Calculated properties

monoclinic yttrium dititanate [C2/m] / r2SCAN / modulus of rigidity (G) 37.9 GPa / tensile modulus 104 GPa / Poisson ratio (ν) 0.36 / density 3.95 g/cm³ / bulk modulus 125 GPa / universal anisotropy index A^U 1.2; vs experimental value: Y2Ti2O7 (Fd-3m): bulk modulus = 204 GPa (high-pressure X-ray diffraction); Y2Ti2O7 (pyrochlore, Fd-3m): density = 5.03 g/cm³ (directly measured density)
orthorhombic LaCo$_{2}$Si [Cmcm] / r2SCAN / colour parameter L* 79 / CIELAB a* (+ red, − green) -2 / CIELAB b* 7 / C* (CIELAB color) 7
LiNi6O6F [I4/mmm] / r2SCAN+U / in-plane electron effective mass m*$_{ab}$ 1.4 m₀ / effective electron mass in the c direction 1.8 m₀
YAuGa2 [Cmcm] / r2SCAN / ρλ along the worst axis 24.5 ×10⁻¹⁶ Ω m²
monoclinic Li$_{3}$Y$_{2}$ScTe$_{6}$ [C2/m] / r2SCAN shifted to the HSE06 gap + spin-orbit coupling / refractive index in the long-wavelength limit 2.81 / high-frequency relative permittivity 7.90 / refractive index at 589 nm 3.45 / optical anisotropy Δn in the long-wavelength limit 0.162 / birefringence Δn at 589 nm 0.474 / direct optical absorption onset E$_{onset}$ at 1 μm⁻¹ 2.03 eV
monoclinic ZrSe$_{2}$S [P2$_{1}$/m] / r2SCAN+rVV10 / effective electron mass at 3° to the a direction 0.24 m₀ / electron m* (∥ b) 1.3 m₀ / electron effective mass in a direction tilted 3 degrees from the perpendicular to the ab plane 1.8 m₀
monoclinic C$_{10}$H$_{6}$AgNO$_{2}$ [C2/c] / HSE06 / calculated band gap 2.98 eV
monoclinic Fe$_{5}$RuAl$_{6}$ [P2/m] / r2SCAN / largest sphere-integrated spin magnetic moment 2.15 μB
Rb2CuFeSe4 [Fddd] / r2SCAN+rVV10 / nearest-neighbour Fe–Se distance 2.31 Å / nearest-neighbour Cu–Se distance 2.38 Å / nearest-neighbour Rb–Se distance 3.43 Å
La4Bi2SbP [P2/m] / HSE06 / calculated E$_{gap}$ with SO coupling 0.00 eV
orthorhombic NaSi$_{2}$O$_{4}$(OH)·H$_{2}$O [Fdd2] / r2SCAN / E_above_hull 0.0 meV/atom / cohesive energy E$_{c}$ 5.05 eV/atom / density 2.29 g/cm³; vs experimental value: density = 2.21 g/cm³ (grumantite)
hexagonal PrCuAl [P$\bar{6}$2m] / r2SCAN / Fermi-level density of states 0.63 per eV per atom
monoclinic TaPt$_{5}$ [C2/m] / r2SCAN / K$_{0}$ 274 GPa
trigonal FrK$_{2}$H$_{3}$ [P$\bar{3}$m1] / r2SCAN+rVV10 / nearest-neighbour K–H distance 2.85 Å / nearest-neighbour Fr–H distance 3.14 Å
Li5NiOF5 [P4/mmm] / r2SCAN+U shifted to the HSE06 gap / index of refraction at 589 nm for light polarized perpendicular to the c-axis 1.59 / refractive index for 589 nm light polarised parallel to the c-axis 1.49
orthorhombic FeAl$_{2}$ [Cmcm] / r2SCAN / electric field gradient V$_{zz}$ at Fe 3.63 ×10²¹ V/m² / Fe-site field-gradient asymmetry parameter 0.59
rhombohedral Ba$_{3}$Co$_{2}$O$_{8}$ [R$\bar{3}$m] / r2SCAN+U / nearest-neighbour Co–O distance 1.67 Å / nearest-neighbour Ba–O distance 2.62 Å
rhombohedral SrZrCl$_{6}$ [R$\bar{3}$] / r2SCAN + spin-orbit coupling / valence-band spin-splitting energy 0.00 meV / spin-splitting parameter α of the valence band 0.00 eV Å / CB spin splitting 0.00 meV / conduction-band spin-splitting constant α 0.00 eV Å
triclinic Sr$_{4}$MnN$_{4}$ [P$\bar{1}$] / r2SCAN (remark: With all its spins parallel, the crystal lies 42 meV per spin above this order in r2SCAN, which is far more than in the model. So its spins don't follow the model, and none of these values can be relied on) / average on-site plus induced spin moment μ$_{s}$ per Mn 1.78 μB
hexagonal Zr$_{5}$Sn$_{3}$Si [P6$_{3}$/mcm] / r2SCAN / Si 3p orbital occupancy per atom 2.8 / E$_{F}$-referenced center of mass of the occupied Si 3p partial DOS -3.02 eV
Ba7Mn(BO3)6 [R-3] / r2SCAN+U / magnitude of C$_{Q}$(B) 2.50 MHz / highest zero-field quadrupole resonance frequency of the B nuclei 1.28 MHz
rhombohedral NaAg$_{2}$SbCl$_{6}$ [R3] / r2SCAN+rVV10 / volume 25.0 A^3/atom
orthorhombic Nd$_{2}$TeO$_{6}$ [P2$_{1}$2$_{1}$2$_{1}$] / r2SCAN (remark: 4f levels left out) / first-order pressure coefficient of the electronic gap 42.9 meV/GPa / calculated hydrostatic deformation potential of the gap (dE_g/dlnV) -5.51 eV / calculated volume deformation potential of the minimum direct band gap -5.82 eV / bulk modulus 128 GPa
orthorhombic magnesium ditelluride [Pnnm] / r2SCAN+rVV10 / closest Te–Te contact distance 2.76 Å / nearest-neighbour Mg–Te distance 2.92 Å